Computed values

LDA predicts that wurtzite cadmium(II) telluride in P63mc, #186 has a calculated energy band gap of 0.69 eV. Experiment gives CdTe (P63mc) a band gap of 1.47 eV (film, UV-Vis absorption).
WC gives strontium magnesium niobate (Sr3MgNb2O9) in P-3m1, #164 (uniaxial strain ε = -0.5% along [11-20]) a calculated energy band gap of 2.66 eV.
r2SCAN gives Al6N5P in Cm, #8 a calculated energy band gap of 1.21 eV.
PBE predicts that Zr2TiN3 in P21/m has a calculated energy band gap of 0.00 eV.
r2SCAN+D3(BJ)-ATM+SOC gives Ti8Mo4CN3 in P-3m1, #164 a calculated energy band gap of 0.00 eV.
optB88-vdW gives MoReS3Se in P3m1 a calculated energy band gap of 0.00 eV.
HSE06@PBE gives AsB3O6 in C2, #5 a calculated energy band gap of 6.20 eV.
LDA predicts that Na2Cu4S3 in C2/m, #12 (+1.2% biaxial strain parallel to (010)) has a calculated energy band gap of 0.00 eV.
PBE gives elemental cerium (Ce) in P63/mmc, #194 a calculated energy band gap of 0.00 eV. Experimentally, Ce (β, hexagonal, P63/mmc) has a band gap of 0 eV (metallic, no gap).
HSE06@PBE predicts that MgZn3O4 in P3m1 (+1.5% biaxial strain in the (0001) plane) has a calculated energy band gap of 2.80 eV. In the lab, Mg0.25Zn0.75O (alloy, wurtzite, P63mc) shows a band gap of 3.8 eV (film, 300 K, optical absorption).
LDA+U gives Nd3Tl in Pm-3m a calculated energy band gap of 0.00 eV.
LDA gives TaPbSe2 in P-6m2, #187 ([0001]–[1-100] shear strain: +2.25%) a calculated energy band gap of 0.00 eV. Experimentally, unstrained TaPbSe2 (P-6m2) has a band gap of 0 eV (a metal, no gap).
HSEsol predicts that K2HgZnAs2 in P-6m2, #187 has a calculated energy band gap of 0.00 eV.
PBE0 gives In3AlGa2N6 in P31m a calculated energy band gap of 2.54 eV.
LDA+U gives Sb2Ba2CuO6 in I4/mmm, #139 a calculated energy band gap of 0.00 eV.
HSE06@PBE predicts that RbLiTaNbO6 in R3 (on the lattice of KLiTaNbO6) has a calculated energy band gap of 4.55 eV.